First-principles data

Task: estimate the PBEsol0 result for cubic ZrO2 in Fm-3m, No. 225.
Answer: computed direct gap E_g,dir 6.112 eV
Experimentally, ZrO2 (monoclinic, P21/c) has a smallest direct gap of 5.3 eV (electron energy loss spectroscopy).

Task: estimate the PBE result for Al2CoRu in Fm-3m, No. 225 (uniaxial [111] strain of -1.6%).
Answer: average volume per atom 12.5 A^3/atom

Task: estimate the PBE result for Ni3Sn4 in C2/m.
Answer: density of states within about 0.2 eV of the Fermi energy 0.405 states/eV per atom

Q: What does rev-vdW-DF2 give for rhombohedral graphite (C) in R-3m, No. 166 (initial structure: C2/m)?
A: The C44 is 5.38 GPa, the E − E(R-3m, form 1) is -5.49 meV/atom and the Poisson's ratio from the Hill-averaged bulk and shear moduli is 0.205.
In the lab, C (diamond, Fd-3m) shows a Poisson's ratio of 0.07 (CVD).

Q: What does r2SCAN give for CsCl-type GdAg?
A: The average volume per atom is 24.3 A^3/atom.
Experimentally, it has a volume of 24.37 Å³/atom (diffraction).

Task: estimate the PBEsol result for cubic perovskite PbCsI3.
Answer: density ρ 4.875 g/cm³, average nearest-neighbor distance ⟨d_NN⟩ 3.390 Å, lattice parameter a 6.262 Å and smallest separation between any lead atom and another atom 3.131 Å
Measurements on it find a = 6.289 Å (cubic perovskite).

Task: estimate the r2SCAN result for AgRb5Te3 in P-62m, No. 189 (at 2 GPa).
Answer: electron effective mass 0.27 m₀

Q: What does r2SCAN give for YNbCoAu in Amm2 (at 3 GPa)?
A: The first-shell Co bond distance (max.) is 2.720 Å and the relative change in volume ΔV/V_0 is -2.486 %.